DFT results

r²SCAN gives neutral V_Al (2-fold site) in FeAl5 [No. 140] (24-atom cell) an avg. 1NN radial relaxation around the defect (+ outward, − inward) of 0.094 Å and a maximum atomic displacement in the host lattice of 0.158 Å.
GGA-PBEsol gives ZrNi6Si4 [No. 187] an elastic stiffness constant C44 of 102.1 GPa and a ν_VRH of 0.315.
HSE06 gives Zr7TiCo4 [No. 74] (far pair) (remark: doubtful: it includes the strain energy of another functional's geometry) a binding energy E_b of the defect pair (negative for attraction) of 0.043 eV.
HSE06 gives the IrRhIn2(110) surface [No. 225] (6.8 Å film) a workfunction of 4.7 eV.
HSE06 predicts that VSnGe [No. 153] has a total magnetic moment per atom of 0.3 Bohr magnetons per atom.
HSE06 gives FePd3 [No. 166] (remark: doubtful: it includes the strain energy of another functional's geometry) a formation energy from the elements of -0.2 eV per atom. Experimentally, FePd3 (Pm-3m) has a formation enthalpy of -63.99 kJ/mol (high-temperature direct synthesis calorimetry).
PBEsol+DMFT gives Ti3CrCN3 [R3m] a maximum dynamically screened moment of a d shell in the paramagnetic state of 1.957 Bohr magnetons and a max. d-shell μ_inst of 2.473 Bohr magnetons.
r2SCAN+SOC predicts that the La2Pd2Sn(100) surface [No. 127] (3.9 Å film) has a surface energy of 1.2 J/m2.